hexagonal La3NiInS7 (No. 173)
functional: DFT-HSE06
theoretical band gap: 2.96 eV

tetragonal In2TiTe4 (No. 82)
functional: DFT-HSE06
theoretical band gap: 1.32 eV

monoclinic AgF3 (No. 15)
functional: DFT-HSE06
theoretical band gap: 1.71 eV

tetragonal Ba26ScO26N (No. 107)
functional: r2SCAN0
theoretical band gap: 3.23 eV

WMoO6 (P21/c)
functional: DFT-HSE06
theoretical band gap: 2.87 eV

monoclinic BiMo2O7(O3) (No. 11)
functional: DFT-HSE06
theoretical band gap: 3.20 eV

Ag9Au17Sb (Imm2)
functional: DFT-r2SCAN
theoretical band gap: 0.00 eV

tetragonal CsYIr4Ge4 (No. 123)
functional: r2SCAN+rVV10
theoretical band gap: 0.00 eV

Ta2IrPtGaGe (R3m)
functional: DD-RSH-CAM with spin-orbit coupling
theoretical band gap: 1.28 eV

Mg3SiO (C2/c)
functional: evGW0
theoretical band gap: 1.57 eV

Ce2Ta2C3 (C2/m)
functional: DFT-PBEsol
theoretical band gap: 0.00 eV

trigonal Ca2Sc2O5 (No. 164)
functional: DFT-HSE06
theoretical band gap: 5.29 eV

monoclinic Sr3Bi4O9 (No. 11)
functional: DFT-HSE06
theoretical band gap: 3.30 eV

tetragonal Ca5Mo4O16(AsO4) (No. 88)
functional: r2SCAN+U
theoretical band gap: 0.00 eV

trigonal Bi2Mn(TeO6)(SeO4)2 (No. 163)
functional: DFT-HSE06
theoretical band gap: 2.95 eV

K2La5In2Te6 (P63mc)
functional: r2SCAN+rVV10
theoretical band gap: 0.00 eV

rhombohedral Be4BPS4 (No. 160)
functional: HSEsol
theoretical band gap: 3.31 eV

tetragonal YAlAs2 (No. 122)
functional: HSE06+D3
theoretical band gap: 0.44 eV

defect chalcopyrite HgGa2S4 (No. 82)
functional: r2SCAN+rVV10
theoretical band gap: 2.07 eV
experiment: band gap 2.84 eV

monoclinic Dy2ScAlO6 (No. 14)
functional: DD-RSH-CAM
remark: 4f levels left out
theoretical band gap: 7.77 eV

monoclinic TiSi17N24 (No. 6)
functional: DFT-HSE06
theoretical band gap: 3.40 eV

tetragonal ZnSnBi2 (No. 122)
functional: r2SCAN+rVV10
theoretical band gap: 0.00 eV

K3W4O12 (Im-3m)
functional: DFT-r2SCAN
theoretical band gap: 0.00 eV

hexagonal BaMgSiO4 (No. 173)
functional: DFT-HSE06
theoretical band gap: 5.90 eV

hexagonal Na3AuGe5 (No. 189)
functional: r2SCAN+rVV10
theoretical band gap: 0.00 eV

monoclinic MgInF5 (No. 15)
functional: DFT-r2SCAN
theoretical band gap: 5.60 eV

cubic IrGa32As7P24 (No. 215)
functional: r2SCANh
theoretical band gap: 1.95 eV

Cd4Te3Se (I-42m)
functional: DFT-HSE06
theoretical band gap: 1.42 eV

monoclinic Li3BiZn2O6 (No. 12)
functional: DFT-HSE06
theoretical band gap: 3.28 eV

monoclinic Mg2GaSbN4 (No. 7), start: r²SCAN
functional: GW (G0W0@r2SCAN)
theoretical band gap: 3.29 eV

orthorhombic Cs2CrO4 (No. 62)
functional: DFT-HSE06
theoretical band gap: 4.66 eV

CsIn4As3S2 (P-4m2)
functional: G0W0 with spin-orbit coupling
theoretical band gap: 1.13 eV